Computed values

Formula	Space group	Case	Theory	Remark	Result	measured
GeSiAs2Cl2	C2	-	PBE+D3(BJ)	-	mean electron mass 0.59 m_e	-
NaGaTe2	I4/mcm	on the lattice of NaInTe2	hybrid DFT (HSE06)	-	calculated band gap 0.9 eV	-
TiHfGe2Si2	C2	-	DFT (PBE)	-	energy of formation -0.4 eV/atom	-
Ir2CaAs2	I4/mmm	-	DFT (r2SCAN)	-	density 9.973 g/cm³; mean distance to the nearest neighbour 2.616 Å; lattice constant a 4.040 Å; lattice constant c 11.72 Å; mean distance from the Ir site to its 4 nearest neighbours 2.461 Å	-
cubic LaTiO3	Pm-3m	on the lattice of InTiO3	DFT (PBE)	-	mean distance to the nearest neighbour 2.122 Å; mean distance from the La site to its 12 nearest neighbours 2.771 Å	-
Ca3SO6	P2_1/m	-	rev-vdW-DF2	-	mean distance from the Ca site to its first shell of neighbours 2.294 Å	-
aluminum antimonide (AlSb)	Cm	started as Cm	DFT-LDA	-	energy of formation 0.1 eV/atom	AlSb (F-43m): formation enthalpy = -50.4 kJ/mol (298 K)
TaSiAs	P4/nmm	+1% biaxial strain in the (001) plane	DFT (PBE)	-	density of states within about 0.2 eV of the Fermi level 0.272 states/eV per atom	-
Ba3ZrPb2O9	P-3m1	-	DFT (PBEsol)	-	volume 15 Å³/atom	-
TiGeN2O	Cc	-	GW (G0W0 from PBE)	-	calculated band gap 4.3 eV	-
Nb2HfPb3O9	Cmmm	+2% uniaxial strain along [010]	DFT (PBE)	-	calculated band gap 0.0 eV	-
FeRuTe2Se2	P2/m	+1.5% biaxial strain in the (100) plane	revPBE	doubtful	energy relative to the unstrained cell 5.600 meV/atom; mean in-plane stress, positive in tension 2.955 GPa	-
sulvanite-type Cu3TaS4	P-43m	-	PET-MAD-S 1.6 (machine-learned potential)	-	volume 21 Å³/atom	-
HAlO2	-	isolated sheet, +2.4% uniaxial strain in its plane, at right angles to a shortest lattice vector	DFT (PBEsol)	-	ionization energy 5.8 eV	-
Al5GaN6	P3m1	-	DFT (PBEsol)	-	density 3.757 g/cm³; mean distance to the nearest neighbour 1.897 Å; lattice constant a 3.110 Å; lattice constant c 15.23 Å; mean distance from the N site to its 4 nearest neighbours 1.904 Å	-
Ni2PtFe	Pmmm	+1.6% biaxial strain in the (001) plane, other dimensions held	DFT (r2SCAN)	-	density of states within about 0.2 eV of the Fermi level 0.804 states/eV per atom; mean Fermi velocity 3.303 10⁵ m/s; spin polarisation near the Fermi level -61.48 %; largest spin moment on one atom 3.183 μB	-
Heusler MnNi2Ge	-	at 3 GPa	DFT (PBEsol)	-	lattice constant a 5.686 Å; density 8.852 g/cm³; mean distance to the nearest neighbour 2.462 Å; mean distance from the Mn site to its 8 nearest neighbours 2.462 Å	MnNi2Ge (L2_1 Heusler, cubic, Fm-3m) at ambient pressure: a = 5.822 Å (300 K, x-ray diffraction)
VPtTe4	C2/m	-2.25% uniaxial strain along [001]	PBE+D3(BJ)	-	net moment 0.2 μB/atom	-
Ga6SbPSe4	C2/m	-	PET-MAD-S 1.6 (machine-learned potential)	without LO-TO splitting	top optical phonon 235 cm-1	-
GeC7	P-43m	+1% biaxial strain in the (001) plane	DFT (r2SCAN)	-	calculated smallest direct gap 2.492 eV	-
Al3In3NSb5	Pm	-	PET-OMAD-S (machine-learned potential)	-	volume 27 Å³/atom	-
ordered SnS0.5Se0.5	Pmc2_1	-	DFT-LDA	-	volume 24 Å³/atom	-
NiSr2TeO6	I4/m	+1% uniaxial strain along [001], other dimensions held	DFT (r2SCAN)	not the ground state	net moment 0.2 μB/atom	-
ordered In0.75Al0.25N	Cm	-	DFT (PBEsol)	-	lattice constant a 12.58 Å; lattice constant b 3.417 Å; lattice constant c 5.938 Å; density 6.290 g/cm³; mean distance to the nearest neighbour 2.021 Å; β of the conventional cell 117.9 °	-
lead zirconate (PbZrO3)	Amm2	at 3 GPa	DFT (PBEsol)	-	lowest optical phonon at the zone centre (negative if imaginary) -69.93 cm⁻¹	-
LuGe2	Cmmm	+2% biaxial strain in the (100) plane	SevenNet-l3i5 (machine-learned potential)	doubtful: it relaxed to a cell whose proportions differ from the given one's by over 8%	energy relative to the unstrained cell 4.809 meV/atom; mean in-plane stress, positive in tension 1.849 GPa	-
WTi	Pm-3m	+2.4% uniaxial strain along [111], other dimensions held	SevenNet-0 (machine-learned potential)	-	energy relative to the unstrained cell 6.582 meV/atom; uniaxial stress, positive in tension 5.029 GPa	-
CaMgGe	F-43m	-	DFT (PBEsol)	-	lowest optical phonon at the zone centre (negative if imaginary) 209.0 cm⁻¹; birefringence (extraordinary less ordinary index) 0.000	-
cubic germanium telluride	-	-	PBE0	-	calculated smallest direct gap 0.985 eV	-
GaYP2	P3m1	-	DFT (PBEsol)	-	energy of formation -0.6 eV/atom	-
arsenic triiodide (AsI3)	R-3	at 1.5 GPa	r2SCAN+D3(BJ)	-	volume 34 Å³/atom	AsI3 (R-3) at ambient pressure: volume = 40.19 Å³/atom (diffraction)
GaIn2As3	Cc	-	AM05	doubtful: it includes the strain energy of another functional's geometry	energy of formation -0.2 eV/atom	-